HgTe (F-43m); r²SCANh; long-wavelength transverse optical (TO) phonon frequency 102 cm-1 [measured: zone-centre TO phonon 14.6 meV (zincblende, 4 K)]
rock-salt AgF (Fm-3m); PET-OMat (a learned potential that was trained on PBE), at its own relaxed structure and not DFT's; V/N 15.8 A^3/atom [measured: volume 14.89 Å³/atom (diffraction)]